DFT results

hexagonal KFe2Hg9 (P6/mmm) | MACE-MPA-0 (machine-learned potential) (remark: without LO-TO splitting) | top zone-centre optical mode: 188 cm^-1
hcp Fe (P63/mmc), +1.5% uniaxial strain along [11-20] | PW91 (remark: doubtful) | mean atomic volume: 10.4 Å3/atom; vs expt.: unstrained Fe (Im-3m): volume 11.73 Å³/atom (diffraction)
orthorhombic SnSi2O6 (C222), same cell size and shape as GeSi2O6 | DFT (LDA) | theoretical minimum direct band gap: 3.325 eV
orthorhombic Ru2MnPt3Ni2 (Cmmm) | DFT (LDA) (remark: doubtful: it includes the strain energy of another functional's geometry) | E_f: 0.06 eV atom⁻¹
NbSe2, sheet, +0.75% biaxial strain in its plane | MACE-MPA-0 (machine-learned potential) (remark: without LO-TO splitting) | top zone-centre optical mode: 288 cm^-1
orthorhombic ferrous selenate (FeSeO4) (Cmcm) | DFT-PBEsol (remark: not the ground state) | net spin moment: 0.35 μ_B/atom
cubic TiTaRuCu (F-43m), -0.8% biaxial strain parallel to (001) | PET-OMAD-S (machine-learned potential) | strain energy Es: -0.269 meV per atom | average of the two in-plane principal stresses (tension taken as positive): 0.367 GPa
rhombohedral InGaAl2O6 (R3) | SevenNet-l3i5 (machine-learned potential) | E_f: -2.30 eV atom⁻¹
orthorhombic TiNbSi2 (Cmmm) | DFT-PBE | mean atomic volume: 15.4 Å3/atom
monoclinic MoCrBi4 (C2) | DFT (LDA) (remark: doubtful: the run may have ended in a false, metastable or unconverged electronic or spin state) | density of states N(E) averaged over approximately EF ± 0.4 eV: 1.371 states/eV per atom | maximum local spin moment: 0.000 μB
monoclinic Cu3CoF6 (P21/c) | PBE+U | net spin moment: 0.20 μ_B/atom
rhombohedral InAlO3 (R3m), -2% biaxial strain parallel to (11-20) | DFT-PBEsol | static εr: 9.9
tetragonal ceric oxide (CeO2) (I41/amd) | DFT-PBE | calculated density: 5.227 g/cm³ | mean nearest-neighbour distance: 2.247 angstrom | lattice parameter a: 4.312 angstrom | length of lattice vector c: 11.77 angstrom | minimum Ce–neighbor distance d_min: 2.247 angstrom; vs expt.: CeO2 (cubic, Fm-3m): density 7.13 g/cm³ (polycrystal, 294 K)
monoclinic Ge2SiN4 (P21/m), +1.5% biaxial strain parallel to (001) | DFT-PBE | mean atomic volume: 12.2 Å3/atom
B2 WMo, ε_[111] = -4.5%, uniaxial | DFT-PBE | theoretical bandgap energy: 0.00 eV
trigonal VW3Se4Te4 (P3m1) | rVV10 | mean atomic volume: 23.9 Å3/atom